DFT results

trigonal Sn2VTaS6TeSe in P3m1, no. 156 was studied in rVV10, where its density of states within about 0.4 eV of the Fermi level equals 0.399 states/eV per atom, its spin polarisation near the Fermi level equals 38.85 % and its largest spin moment on one atom equals 1.153 μB. Within PW91, rhombohedral sodium lithium niobium selenide NaLiNb2Se6 in R32, no. 155 (at a pressure of 1.5 GPa) is found to have a density of states within about 0.2 eV of the Fermi level of 0.203 states/eV per atom. Within DFT-PBEsol, orthorhombic Ti2V2Si3Pd in Pmmm, no. 47 is found to have a density of states within about 0.2 eV of the Fermi level of 0.805 states/eV per atom. Within r2SCAN+D3(BJ), NbMoS2Se2 in P-6m2 is found to have a volume of 20 Å³/atom. Within DFT-PBE, Heusler Ni2MnGe (at a pressure of 2.5 GPa) is found to have a magnetic moment of 1.0 μB/atom. hcp copper (+3% isotropic strain within the (11-20) plane) was studied in DFT-PBEsol (remark: doubtful), where its strain normal to the (11-20) plane equals -1.988 %. trigonal hafnium tungsten nitride HfW5N6 in P-31m, no. 162 was studied in DFT (r2SCAN), where its volume equals 10 Å³/atom. Pb2BiTaO6 in P4/mmm was studied in DFT (LDA), where its density of states within about 0.2 eV of the Fermi level equals 0.216 states/eV per atom. Within DFT-PBE, orthorhombic hafnium tungsten oxide HfWO5 in Pmn2_1, no. 31 (at a pressure of 16 GPa) is found to have an electron effective mass of 0.61 m_e. Within DFT-PBEsol, hexagonal potassium mercury arsenide KHgAs in P6_3mc, no. 186 is found to have a computed band gap of 0.0 eV. Experimentally, KHgAs (P63/mmc) has a band gap of 0.14 eV (single crystal, thermal activation fit of resistivity). Within GFN1-xTB (tight binding), rhombohedral Ge3Si7 in R3m, no. 160 (at a pressure of 1.5 GPa) is found to have a computed smallest direct gap of 0.917 eV. hexagonal manganese platinum germanide MnPtGe in P6_3/mmc, no. 194 (collinear AFM, moments changing sign from one (0001) plane to the next) was studied in DFT-PBE, where its density of states within about 0.4 eV of the Fermi level equals 0.664 states/eV per atom, its largest spin moment on one atom equals 3.645 μB and its energy relative to the ferromagnetic start equals 56.38 meV per Mn atom. TaNbO5 in Pmm2 was studied in DFT (r2SCAN), where its volume equals 14 Å³/atom. Within hybrid DFT (HSE06), orthorhombic SiSnGe2O8 in Cmmm, no. 65 is found to have a computed smallest direct gap of 3.731 eV. trigonal beryllium cadmium mercury selenide BeCdHgSe3 in P3m1, no. 156 was studied in DFT (r2SCAN), where its electron effective mass equals 0.08 m_e. Within hybrid DFT (HSE06), an atomically thin sheet of cadmium magnesium bromide CdMgBr4 is found to have a computed band gap of 4.6 eV. orthorhombic strontium chloride (SrCl2) in Pnnm, no. 58 was studied in PET-OMAD-S (machine-learned potential), where its lowest optical phonon at the zone centre (negative if imaginary) equals 46.25 cm⁻¹. rhombohedral NiRu intermetallic in R-3m, no. 166 was studied in PET-OMat-S (machine-learned potential), where its volume equals 12 Å³/atom. ZnHgI4 in P-4m2 was studied in DFT (LDA), where its volume equals 36 Å³/atom. Within RPBE, hexagonal yttrium ruthenium tin silicide YRu3SnSi in P-6m2, no. 187 (biaxially strained by +3.6% in the (0001) plane, cell otherwise fixed) is found to have a density of states within about 0.2 eV of the Fermi level of 1.001 states/eV per atom, a spin polarisation near the Fermi level of -26.37 % and a largest spin moment on one atom of 0.297 μB. Within DFT (r2SCAN), cubic copper titanium oxide Cu3Ti4O12 in Im-3, no. 204 is found to have a formation energy of -2.3 eV/atom. monoclinic AgIn intermetallic in Pm, no. 6 was studied in DFT (r2SCAN), where its density of states within about 0.2 eV of the Fermi level equals 0.289 states/eV per atom. Within LDA (VWN), HgZnSe2 in P3m1 is found to have a computed band gap of 0.0 eV. cubic lutetium manganese carbide Lu2Mn21C6 in Fm-3m, no. 225 was studied in DFT-PBE, where its magnetic moment equals 0.7 μB/atom.